DFT results

Sc3In2GaN6 [P3m1] | PET-OMAD-S (machine-learned potential) | bulk modulus: 189 GPa
SnGe2 [P-6m2], -1% biaxial strain in the (0001) plane | PET-MAD-S 1.6+D3(BJ) (machine-learned potential) | energy relative to the unstrained structure: 2.067 meV atom⁻¹ | average in-plane normal stress (+ tensile, − compressive): -1.236 GPa
TaMoN2 [P-6] | MACE-MPA-0 (machine-learned potential) | lowest q = 0 optical phonon frequency ν_opt (minus sign if imaginary): 43.70 cm⁻¹
Ga1 N3 Sc2 [P-3m1, No. 164] | GGA-PBE | ρ_calc: 5.124 g/cm³ | ⟨dNN⟩: 2.206 Å | cell parameter a: 3.156 Å | cell length c: 7.575 Å | mean distance between the gallium site and the 6 closest atoms: 2.181 Å
Ca1 P2 Zn2 [P-3m1, No. 164] | GLLB-SC | hole eff. mass (directional harmonic avg.): 0.256 m_0
Bi2 Se1 Te2 [R3m, No. 160] | GLLB-SC | calculated E_gap: 0.85 eV [experiment: Bi2 Se1 Te2 (kawazulite, rhombohedral tetradymite-type, R-3m): band gap 0.3 eV (single crystal, 295 K, infrared reflectance with Kramers-Kronig analysis)]
N2 Sr2 Zn1 [I4/mmm, No. 139] | optB88-vdW | lowest q = 0 optical phonon frequency ν_opt (minus sign if imaginary): 109.5 cm⁻¹
Ge1 S1 Se1, 2D form | GGA-PBE (remark: doubtful) | ionization potential: 5.86 eV
quartz (SiO₂) [P3₂21, No. 154], +2% biaxial strain in the (0001) plane | non-SCC DFTB (tight binding) (remark: without LO-TO splitting) | highest phonon wavenumber at q = 0 (without LO–TO splitting): 1188 cm⁻¹ [experiment: unstrained SiO2 (P3221): highest zone-centre phonon 1157 cm⁻¹ (1.5 K, infrared reflectivity fit)]
O4 V1 W1 [Cmmm, No. 65], on the lattice of NbWO4 | GGA-PBEsol | average DOS within approximately ±0.2 eV of the Fermi level: 0.572 states/eV per atom | spin polarisation of the electronic states near the Fermi level: 19.38 %
MgZn2O3 [P3m1], +1.5% biaxial strain in the (0001) plane, other dimensions held | r2SCAN meta-GGA | energy relative to the unstrained structure: 5.111 meV atom⁻¹ | average in-plane normal stress (+ tensile, − compressive): 4.638 GPa
ordered InP₀.₄As₀.₄Sb₀.₂ [R3m, No. 160] | PET-OMAD-S (machine-learned potential) | Voigt–Reuss–Hill shear modulus: 24.81 GPa | E_Hill: 64.49 GPa | C11: 89.85 GPa | C12: 37.15 GPa | C13: 31.93 GPa | C33: 101.7 GPa
Al1 As3 Ga1 In1 [P3m1, No. 156] | PET-MAD-S 1.6 (machine-learned potential) | lowest q = 0 optical phonon frequency ν_opt (minus sign if imaginary): 33.00 cm⁻¹
fluorite-type Al₂Cu [Fm-3m, No. 225] | GGA-PBE | cell volume per atom: 16.2 Å^3/atom [experiment: Al2Cu (I4/mcm): volume 14.96 Å³/atom (diffraction)]
H2 Sc1 Ta1 [Pmmm, No. 47], -0.75% biaxial strain in the (001) plane | GGA-PBEsol | cell parameter a: 2.998 Å | lattice constant b: 3.001 Å | cell length c: 4.919 Å | ρ_calc: 8.552 g/cm³ | ⟨dNN⟩: 1.919 Å | minimum first-shell distance around Ta: 1.898 Å
B6 Co12 Gd1 [R-3m, No. 166] | PBE+U | cell parameter a: 9.392 Å | cell length c: 7.409 Å [experiment: a = 9.454, c = 7.449 Å (SrNi12B6 type, 298 K)]